{"compound": "tetragonal hafnium germanate", "space_group": "I41/a, No. 88", "method": "LDA", "computed smallest direct gap [eV]": 4.221}
{"compound": "Ga4AlAs5", "space_group": "R3m", "system": "on the lattice of Ga4AlP5", "measured": "Al0.2Ga0.8As (alloy, F-43m): band gap 1.7 eV (film, host layers of quantum well solar cell)", "method": "HSE06", "computed smallest direct gap [eV]": 2.347}
{"compound": "hexagonal nitrogen", "space_group": "P63/mmc, No. 194", "system": "at 1 gigapascals", "measured": "N2 (Pa-3): optical gap 8.5 eV (film, 6 K, VUV absorption)", "method": "PBEsol+D3(BJ)", "computed smallest direct gap [eV]": 6.537}
{"compound": "Cu2MgGeS2Te2", "space_group": "Fmm2", "system": "on the lattice of Cu2CdGeS2Te2", "method": "HSE06", "computed smallest direct gap [eV]": 1.052}
{"compound": "tetragonal ordered ZnGe0.5Si0.5P2", "space_group": "I-4, No. 82", "system": "at the lattice parameters of Zn2GeSiAs4", "method": "PBE0", "computed smallest direct gap [eV]": 2.566}
{"compound": "monoclinic AsI4Sb3Te4", "space_group": "Cm, No. 8", "method": "r2SCAN+D3(BJ)", "computed smallest direct gap [eV]": 1.065}
{"compound": "tetragonal ordered Mg0.6Zn0.4Se", "space_group": "I-4m2, No. 119", "system": "+3% strain applied along the [110] axis", "method": "r2SCAN+D3(BJ)", "computed smallest direct gap [eV]": 2.532}
{"compound": "rhombohedral As2Ga2In5P5", "space_group": "R3m, No. 160", "system": "+1.5% (0001) biaxial strain, out-of-plane dimension fixed", "method": "HSE06", "computed smallest direct gap [eV]": 0.793, "strain-induced change in total energy [meV/atom]": 5.694, "mean biaxial stress (tension positive) [GPa]": 2.362}